Calculated properties

| Formula | Space group | Case | Method | Remark | Calculated band gap E_g [eV] | measured |
|---|---|---|---|---|---|---|
| B2 CsBr | - | after r2SCAN+rVV10 structural relaxation | QSGW with the vertex | - | 7.57 | band gap = 7.3 eV |
| K2SiO3 | P2_1/c | - | PBE0 | it relaxed far from the starting structure | 6.17 | - |
| Bi2O2Se | I4/mmm | - | r²SCAN | - | 0.84 | - |
| 2H-MoSe2 | - | - | LDA | - | 0.72 | band gap = 1.1 eV (2H, indirect) |
| orpiment (As2S3) | P21/c | - | B3LYP | it relaxed far from the starting structure | 3.63 | band gap = 2.6 eV (monoclinic) |
| NbS2Cl2 | C2/m | - | B3LYP | it relaxed far from the starting structure | 3.08 | band gap = 1.89 eV (single crystal, 298 K, indirect, optical absorption) |
| rock-salt GdAs | - | - | GGA-PBE | - | 0.00 | - |
| RbAuI3 | C2/m | - | PBE0 | - | 2.23 | band gap = 1.11 eV (distorted double perovskite, monoclinic, powder absorption spectroscopy) |
| CuInTe2 | I-42d | on the r2SCAN+rVV10 structure | HISS | - | 1.36 | band gap = 0.95 eV (chalcopyrite, 298 K) |
| alpha-Bi2O3 | P21/c | on the r2SCAN structure | G₀W₀@r²SCAN, plus r²SCAN's shift by spin-orbit coupling | - | 3.27 | band gap = 2.8 eV (α, monoclinic) |
| BaZnF4 | Cmc2_1 | - | HSE06+D3 | - | 7.15 | - |
| Ca2Mg5Si8O22(OH)2 | C2/m | - | r²SCAN+rVV10 | - | 5.74 | - |
| ZnS2 | Pa-3 | on the r2SCAN structure | r²SCAN0 | - | 3.46 | band gap = 2.7 eV |
| γ-Sn3N4 | - | - | vdW-DF2 | - | 0.00 | band gap = 1.6 eV (powder, soft X-ray absorption and emission spectroscopy) |
| rhombohedral B4C | - | using the r²SCAN-relaxed structure | QSGW with the vertex | - | 2.74 | band gap = 2.0 eV (icosahedral) |
| Ba5In4Te4S7 | Imm2 | after r2SCAN+rVV10 structural relaxation | HSE06 with spin-orbit coupling | - | 1.96 | band gap = 2.13 eV (optical absorption edge) |
| 1T-PtS2 | P-3m1 | - | r²SCANh | - | 1.89 | band gap = 0.7 eV (powder, quoted from Hulliger) |
| CaTiSiO5 | C2/c | - | r²SCAN0 | - | 5.87 | - |
| skutterudite IrSb3 | - | - | BEEF-vdW | - | 0.00 | - |
| K2ZnSn2Se6 | P4/ncc | - | HSE | - | 2.61 | K2ZnSn2Se6 (tetragonal): band gap = 1.71 eV |
| RbSn2Br5 | I4/mcm | after r2SCAN+rVV10 structural relaxation | evGW0 | - | 4.11 | band gap = 3.08 eV (powder, diffuse reflectance) |
| Ni3TeO6 | R3 | - | r²SCAN+D3 | - | 1.74 | optical gap = 2.6 eV (roughly, the onset of strong interband transitions, at 4.2 and 300 K, from optical transmittance, on a single crystal) |
| LiCaAlF6 | P-31c | - | vdW-DF2 | - | 7.46 | optical gap = 10.7 eV (optical absorption edge) |
| In2Te3 | Imm2 | - | B3LYP | - | 1.13 | In2Te3 (α, F-43m): band gap = 1.1 eV (298 K) |
| cooperite (PtS) | - | using the r²SCAN-relaxed structure | LC-ωPBE | - | 6.38 | optical gap = 0.8 eV (tetragonal, B17, polycrystal) |
| BaMn2P2 | I4/mmm | - | RPBE | - | 0.13 | - |
| Cs2AgBiCl6 double perovskite | Fm-3m | on the r2SCAN+rVV10 structure | HSE | - | 2.77 | band gap = 2.77 eV (cubic double perovskite, powder, optical absorption) |
| cotunnite-type PbBr2 | Pnma | after r2SCAN+rVV10 structural relaxation | HSE06 with spin-orbit coupling | - | 3.41 | band gap = 4.1 eV (8 K, two-photon excitation spectroscopy) |
| monoclinic TlGaSe2 | - | - | r²SCAN | - | 1.74 | band gap = 1.93 eV (indirect) |
| Ti4O7 | P-1 | DFT+U geometry obtained with the r2SCAN functional | mTASK | - | 0.55 | Ti4O7 (phase not stated): optical gap = 0.25 eV (low-temperature phase, approximate, optical absorption onset) |
| marcasite-type OsSb2 | - | - | HSE | - | 0.83 | band gap = 0.2 eV |
| Ba2ZnV2O8 | P2_1/c | - | r²SCANh | - | 4.87 | - |